DFT results

Ca2ZnN2 (I4/mmm) (at 4 GPa) was studied in GW (G0W0 from PBE), where its theoretical bandgap equals 1.40 eV. When Ca2ZnN2 (crystalline Ca2ZnN2, I4/mmm) at ambient pressure is measured, the band gap is 1.6 eV (powder).
Within PBE, ordered In0.5Sc0.5N (P-4m2, #115) (in the InGaN2 lattice) is found to have a CBM effective mass of 0.30 m0.
CuAl (R-3m, #166) (in the PtCu lattice) was studied in PBEsol, where its average DOS within approximately ±0.2 eV of the Fermi level equals 0.328 states/eV per atom, its mean carrier speed at the Fermi energy equals 8.570 10⁵ m/s, its direction-averaged Drude plasma frequency equals 7.785 eV, its ab-plane unscreened plasma frequency equals 8.018 eV, its free-carrier plasma energy in the c direction equals 7.297 eV and its direction-averaged ρλ equals 8.155 10⁻¹⁶ Ω m².
marcasite-type RuAs2 was studied in GW (G0W0 from PBEsol), where its theoretical bandgap equals 0.78 eV. As measured, it has a band gap of 0.69 eV (powder, temperature-dependent resistivity).
Within PBE+D4, fluorite-type Ga2Au (uniaxial strain ∥ [001]: +3%, transverse dimensions constant) is found to have an average DOS within approximately ±0.2 eV of the Fermi level of 0.323 states/eV per atom, a mean carrier speed at the Fermi energy of 10.97 10⁵ m/s, an elastic strain energy of 6.015 meV per atom and a stress along the uniaxial loading direction (positive for tension) of 3.047 GPa.
ZnO (F-43m, #216) (uniaxial strain ∥ [001]: +2%, transverse dimensions constant) was studied in PET-MAD-S 1.6+D3(BJ) (machine-learned potential), where its elastic strain energy equals 2.464 meV per atom and its stress along the uniaxial loading direction (positive for tension) equals 3.389 GPa.
B2 OsTi (Pm-3m, #221) was studied in PBEsol, where its incompressibility equals 270 GPa.
Ni2BaP2 (I4/mmm, #139) was studied in PBEsol, where its bulk resistivity at room temperature equals 29.7 μΩ cm.
Within PET-OMat-S (machine-learned potential), alpha-GeTe (biaxial ε∥ = -0.75%, (0001) plane) is found to have a mean atomic volume of 28.3 Å³ per atom. As measured, unstrained GeTe (Fm-3m) has a volume of 27.16 Å³/atom (diffraction).
Within WC, L12 Ni3Ge (in the Ni3Si lattice) is found to have a net spin moment of 0.00 μB/atom.
Within PET-OMAD-S (machine-learned potential), ordered Mg0.75Cd0.25O (Pm-3m, #221) is found to have a mean atomic volume of 10.6 Å³ per atom.
zinc-blende CdTe (ε_biax = +3% in the (001) plane, all other strains zero) was studied in PBEsol+SOC, where its theoretical bandgap equals 0.16 eV. When unstrained CdTe (F-43m) is measured, the band gap is 1.5 eV (bulk).